PET-OMat-S (machine-learned potential) predicts that ordered SnAs0.75P0.25 in Pm-3m, cubic has a ΔHf of -0.03 eV per atom. MACE-MPA-0 (machine-learned potential) predicts that Ni3 Pd2 Pt2 in Cmmm, orthorhombic has a ΔHf of 0.05 eV per atom. evGW0@r²SCAN predicts that Ba1 Li4 Sb2 in R-3m, rhombohedral has a computed minimum direct band gap of 1.948 eV and a median optical transition energy E_med of 4.214 eV. CHGNet 0.3.0 (machine-learned potential) predicts that Co8 Mn4 Ta3 V1 in Pm-3m, cubic (under biaxial strain of +1% in the (111) plane) has a V/N of 12.8 Å³ per atom. DFT (PBEsol) predicts that Co1 Ga1 Mn1 in I4mm, tetragonal has a net magnetic moment μ of 1.40 μB/atom. DFT (PBEsol) gives Cu1 N1 Np1 O1 in P4/nmm, tetragonal a V/N of 11.5 Å³ per atom. SevenNet-l3i5 (machine-learned potential) predicts that ordered Cs0.25Rb0.25K0.5CaAs in I4mm, tetragonal has a bulk elastic modulus of 18 GPa. DFT (r2SCAN) gives CoNiGeSi in Pm (+1% biaxial strain in the (001) plane) a DOS near EF (about ±0.2 eV) of 0.310 states/eV per atom, a strain energy per atom of 2.330 meV atom⁻¹ and a ⟨σ∥⟩ (tension positive) of 3.071 GPa. PET-MAD-S 1.6 (machine-learned potential) gives ordered Hg0.25Mg0.75S0.75Te0.25 in R3m, rhombohedral a G_VRH of 18.39 GPa, an E_Hill of 49.28 GPa, an elastic stiffness coefficient c11 of 79.36 GPa, an elastic stiffness coefficient c12 of 37.93 GPa, an elastic stiffness coefficient c13 of 34.30 GPa and an elastic stiffness coefficient c33 of 89.89 GPa. MACE-MPA-0+D3(BJ) (machine-learned potential) predicts that C1 Se2 in P42/mnm, tetragonal has a min. optical phonon freq. at Γ (imag. as negative) of 34.62 1/cm. DSH gives C7H3F2N in P21/m, monoclinic (at 1 gigapascals) a computed minimum direct band gap of 6.189 eV. MACE-MPA-0 (machine-learned potential) gives Au1 In8 Sc2 in P4/mmm, tetragonal a ΔHf of -0.25 eV per atom. r²SCAN+D3(BJ) gives TaMo3Se8 in P-6m2 (+0.8% biaxial strain in the (0001) plane) a DOS near EF (about ±0.4 eV) of 0.193 states/eV per atom, a strain energy per atom of 1.736 meV atom⁻¹ and a ⟨σ∥⟩ (tension positive) of 1.778 GPa. DFT (PBEsol) gives Cu2 Pb4 V1 Zr1 in P4mm, tetragonal a ΔHf of 0.19 eV per atom. AM05 gives Nb2NiAl3 in P63/mmc (+2.4% biaxial strain in the (10-10) plane, other dimensions held) a computed band gap of 0.00 eV. hybrid DFT (HSE06) predicts that Bi1 Fe1 Ga2 O6 in R3, rhombohedral (remark: not the ground state) has a ΔHf of -1.57 eV per atom. CHGNet 0.3.0 (machine-learned potential) gives ordered InGaSn0.5Ge0.5Se3 in Amm2, orthorhombic (under biaxial strain of +0.75% in the (001) plane) a strain energy per atom of 0.621 meV atom⁻¹ and a ⟨σ∥⟩ (tension positive) of 0.493 GPa. r²SCAN+SOC gives Bi1 Mn1 O3 in Pm-3m, cubic a net magnetic moment μ of 0.76 μB/atom. In the lab, Bi1 Mn1 O3 (phase not stated) shows a saturation moment per atom of 0.72 μB (bulk, low temperature, per perovskite unit cell). HSE03 predicts that Au1 Cs2 H5 in I4mm, tetragonal (-3% biaxial (001) strain at constant perpendicular cell length) has an effective mass of electrons of 0.70 m₀. MACE-MPA-0 (machine-learned potential) gives wurtzite MgTe in P63mc, hexagonal a V/N of 34.5 Å³ per atom. In the lab, it shows a volume of 33.00 Å³/atom (diffraction). DFT (r2SCAN) gives TiNb3Co7Cu in R3m (-3% uniaxial strain along [11-20]) a strain energy per atom of 11.69 meV atom⁻¹ and a uniaxial normal stress (compression negative) of -10.19 GPa. DFT (r2SCAN) gives Ti3MoRu2 in P-3m1 (remark: doubtful: it includes the strain energy of another functional's geometry) a ΔHf of -0.56 eV per atom. DFT (LDA) gives Fe1 Ni1 Pd2 in P4/mmm, tetragonal (under biaxial strain of +2% in the (001) plane) a net magnetic moment μ of 1.12 μB/atom. DFT (PBEsol) gives Ir1 Mn1 Sn1 Ti1 in F-43m, cubic (remark: without LO-TO splitting) a maximum zone-center phonon frequency (no LO-TO splitting) of 238 1/cm. SevenNet-l3i5 (machine-learned potential) gives kotulskite (PdTe) in P63/mmc (+3.38% shear strain between [1-100] and [0001]) a strain energy per atom of 1.219 meV atom⁻¹ and a τ_shear of 0.523 GPa. vdW-DF2 gives YIrP in P-6m2 a min. optical phonon freq. at Γ (imag. as negative) of 87.00 1/cm. PET-MAD-S 1.6 (machine-learned potential) gives Zr2Ga3 in Cmcm (remark: without LO-TO splitting) a maximum zone-center phonon frequency (no LO-TO splitting) of 311 1/cm. DFT (PBEsol) gives Cu6 Ni1 Pt1 in P4/mmm, tetragonal a ΔHf of -0.05 eV per atom. hybrid DFT (HSE06) predicts that Co7 La3 Pd2 in R-3m, rhombohedral (remark: doubtful) has a ΔHf of -0.29 eV per atom. rVV10 gives C8H26Al2N4 in P-1, triclinic (+2% biaxial (001) strain at constant perpendicular cell length) an effective mass of electrons of 1.22 m₀. DFT (r2SCAN) predicts that B1 Fe6 Si2 in P-62m, hexagonal has a ΔHf of -0.27 eV per atom. hybrid DFT (HSE06) predicts that Ag2 Ga2 Mg1 Y2 in P1, triclinic (ordered variant in P1) has a computed band gap of 0.00 eV.